BiGaTeO6 (P-31c), (10-10) surface; r²SCAN; surface energy γ: 0.90 J/m2
La5S7 (C2/m); r²SCAN; ΔEf: -2.48 eV/atom
Al2Sn2O7 (C2/c); r2SCAN+rVV10; maximum M2 (longitudinal acoustic mode): 0.61 10⁻¹⁵ s³/kg; maximum Brillouin figure of merit n⁷p²/(ρv): 24.6 10⁻⁹ m² s/kg; pressure coefficient of the mean refractive index: 0.19 10⁻³ per GPa; highest photoelastic stress coefficient: 6.05 per TPa
Li2SeO4 (P21/c); the Bethe-Salpeter equation (on r2SCAN's bands); BSE binding energy of the lowest singlet exciton: 1.284 eV; ΔEST: 236.5 meV; f_osc (first bright exciton, optimal polarization): 0.3 per nm³; first bright exciton's total oscillator strength: 0.12 per nm³; energy of the first non-dark singlet exciton relative to the lowest singlet: 144 meV; energy of the first bright exciton relative to the lowest singlet exciton: 632 meV
CsCuO2 (Cmcm); r2SCAN+U; lattice thermal conductivity along the a axis at 300 K from the Boltzmann transport equation with r2SCAN+U: 1.08 W/(m·K); b-axis κL at 300 K from the phonon BTE with r2SCAN+U: 1.16 W/(m·K); r²SCAN+U Boltzmann transport lattice thermal conductivity κ_lat along [001] at 300 K: 11.62 W/(m·K); lattice thermal conductivity along the most conductive direction at 300 K (BTE, r2SCAN+U): 11.62 W/(m·K); phonon mean free path at 50% cumulative lattice thermal conductivity at 300 K (BTE, r2SCAN+U): 8.6 nm; κl,avg (300 K, isotopically pure, BTE, r²SCAN+U): 4.70 W/(m·K)
PSe2 (P2_1), (11-1) surface; r2SCAN+rVV10; surface energy γ: 0.21 J/m2
Cd5Te4S (I-4), temperature: 600, bands: hse06, carriers: electrons, doping: 19; strained cells' stresses (r2SCAN); longitudinal elastic constant cl (input to AMSET): 63 GPa
CdAl4O7 (C2/c); r²SCAN; G: 50 GPa; Young's modulus E: 134 GPa
NaTl-type LiGa; r²SCAN; average volume per atom: 14.7 A^3/atom; vs measured: volume = 14.67 Å³/atom (diffraction)
NaInSi2O6 (C2/c), (100) surface; r²SCAN; surface energy γ: 1.17 J/m2
TaVC (P2/m); r2SCAN+rVV10; net magnetic moment μ: 0.00 Bohr magnetons per atom
ZrNi4Zn (F-43m), (100) surface, no spin; r²SCAN; surface energy γ: 2.24 J/m2
Mn2VO5 (Pnma); HSE; calculated minimum vertical gap between the valence and conduction bands: 2.33 eV
Y3InN (Pm-3m); r2SCAN, at 300 K with vibrations; r2SCAN volume at 300 K including vibrational effects: 22.47 A^3/atom
CdIn2SnAs4 (I-42m); r2SCANh; net magnetic moment μ: 0.00 Bohr magnetons per atom
Ce5Zr3O16 (C222); r²SCAN; bulk elastic modulus: 165 GPa